- SnSi₄CGe₄ in Imm2: PBE formation energy from the elements 0.25 eV atom⁻¹
- Gd₂GaAlO₆ in C2/m: PBEsol total magnetic moment per atom 1.40 μB/atom
- D022 tantalum trialuminide, under uniaxial strain of +1% in the [001] direction: PBE V/N 16.1 Å^3/atom [lab value: unstrained TaAl3 (I4/mmm): volume = 15.75 Å³/atom (293 K, diffraction)]
- Cs₂Sn₂Cl₃Br₃ in P4mm, ε_biax = -0.8% in the (110) plane: PET-OMAD-S+D3(BJ) (machine-learned potential) V/N 34.1 Å^3/atom
- Zr₃Si₃P₈ in P6̄, P = 10 GPa: r2SCAN V/N 17.5 Å^3/atom
- HfPd₅ in F4̄3m: SevenNet-0 (machine-learned potential) V/N 16.5 Å^3/atom
- Pt₂Ni₃Cu₅ in C2/m: PBE lattice parameter along the a axis 4.470 Å, b-axis length 13.06 Å, c-axis lattice parameter 4.501 Å, density 11.82 g/cm³, mean nearest-neighbour distance 2.562 Å, interaxial angle β in the conventional cell 109.0 deg
- NbN in Fm-3m, on the lattice of HfN: r2SCAN DOS within ~0.2 eV of EF 0.533 states/eV per atom, average electron speed at the Fermi level 7.793 10⁵ m/s, shear modulus (VRH average) 97.81 GPa, E_VRH 256.8 GPa, c11 455.1 GPa, c12 114.9 GPa [lab value: unstrained NbN (Fm-3m): shear modulus = 165 GPa (Voigt average of elastic constants measured by neutron scattering), C11 = 608 GPa (295 K, neutron scattering), C12 = 134 GPa (295 K, neutron scattering); unstrained NbN (cubic, Fm-3m): Young's modulus = 360 GPa (298 K)]
- WMo3 in Cmmm, -4.5% uniaxial strain along [010], other dimensions held: PBEsol mean nearest-neighbour distance 2.637 Å, minimum first-shell distance around W 2.637 Å, longest W–neighbour distance in the first coordination sphere 2.725 Å
- Fe₃CoMn₃ in Cm, ε_biax = -0.5% in the (100) plane: PBEsol (remark: doubtful) DOS within ~0.2 eV of EF 1.531 states/eV per atom, energy difference ΔE with respect to the unstrained lattice 0.776 meV per atom, average in-plane stress (σxx + σyy)/2 (tensile > 0) -2.508 GPa
- wurtzite cadmium oxide: MACE-MPA-0 (machine-learned potential) (remark: without LO-TO splitting) maximum zone-center phonon frequency (no LO-TO splitting) 422 cm^-1 [lab value: CdO (rocksalt, Fm-3m): highest zone-centre phonon = 262 cm⁻¹ (infrared measurements)]
- YAg₃C in Pm3̄m: revPBE+SOC computed band gap Eg 0.00 eV
- BST50 (BaSrTi₂O₆) in P4/mmm: revPBE computed minimum direct band gap 2.010 eV [lab value: BaSrTi2O6 (alloy, Pm-3m): smallest direct gap = 3.96 eV (film, optical transmittance)]
- Al3RhN in Pm-3m: PET-OMat-S (machine-learned potential) formation energy from the elements -0.50 eV atom⁻¹
- PbBiSbTe₄ in I4̄m2, P = 4 GPa: PBEsol V/N 31.7 Å^3/atom
- Cd₄SSe₂Te in P3m1: PBE lattice parameter along the a axis 4.413 Å, c-axis lattice parameter 14.42 Å, density 5.240 g/cm³, mean nearest-neighbour distance 2.667 Å
- TiNbRu₄Al₂ in P4/mmm, +2% biaxial strain parallel to (001), zero out-of-plane strain: PBEsol DOS within ~0.2 eV of EF 0.651 states/eV per atom, energy difference ΔE with respect to the unstrained lattice 17.56 meV per atom, average in-plane stress (σxx + σyy)/2 (tensile > 0) 10.02 GPa
- wurtz-stannite AgCd₂GaS₄: B3LYP computed minimum direct band gap 2.538 eV [lab value: optical gap = 2.15 eV (orthorhombic, 300 K)]
- SnSiSSe₃, sheet, ε_biax = +2.4% in plane: r²SCAN+D3(BJ) (remark: doubtful) VBM depth below vacuum 6.07 eV
- C40 chromium disilicide in P6₂22, under uniaxial strain of +3% in the [0001] direction: GW (G₀W₀@PBE) computed minimum direct band gap 0.797 eV [lab value: unstrained CrSi2 (P6222): smallest direct gap = 0.67 eV (optical absorption)]
- B1 vanadium carbide: AM05 DOS within ~0.2 eV of EF 0.543 states/eV per atom, average electron speed at the Fermi level 4.830 10⁵ m/s
- CuBiSCl₂ in Cmcm: MS2 (remark: doubtful) hole conductivity effective mass (directional harmonic mean) 1.189 m0
- tin monoxide (SnO), sheet: PBE average in-plane Young's modulus of the sheet 54.12 N/m
- wurtzite magnesium oxide, uniaxially strained by +1.6% along [112̄0], zero transverse strain: PBEsol lowest ω_opt(Γ) (< 0 if imaginary) 193.0 cm^-1, mean high-frequency relative permittivity 3.026 [lab value: unstrained MgO (Fm-3m): electronic permittivity = 2.95 (square of refractive index)]
- HfTiC2 in Cmmm: PBEsol DOS within ~0.2 eV of EF 0.252 states/eV per atom, average electron speed at the Fermi level 5.885 10⁵ m/s
- GaAlP2 in P-4m2: PBEsol density 3.246 g/cm³, mean nearest-neighbour distance 2.361 Å, lattice parameter along the a axis 3.858 Å, c-axis lattice parameter 5.452 Å, average distance from the P site to its 4 nearest neighbors 2.362 Å
- Mg₂ZnO₃ in P3̄m1: PBE+D3 V/N 9.7 Å^3/atom
- MnNi₂ in I4/mmm: PET-OMat-S (machine-learned potential) formation energy from the elements -0.02 eV atom⁻¹
- Fe₃CoS₂Se₂ in Pm, under uniaxial strain of -2% in the [100] direction: LDA DOS within ~0.2 eV of EF 0.775 states/eV per atom
- ScTaO4 in C2/c: r2SCAN energy per atom referenced to the P4̄m2 structure -94.80 meV per atom
- Sr₂NbTiO₆ in P4/mmm: LAK (remark: doubtful: it includes the strain energy of another functional's geometry) formation energy from the elements -3.32 eV atom⁻¹
- CrPtTe₄ in P2/m, P = 4 GPa: rev-vdW-DF2 V/N 23.9 Å^3/atom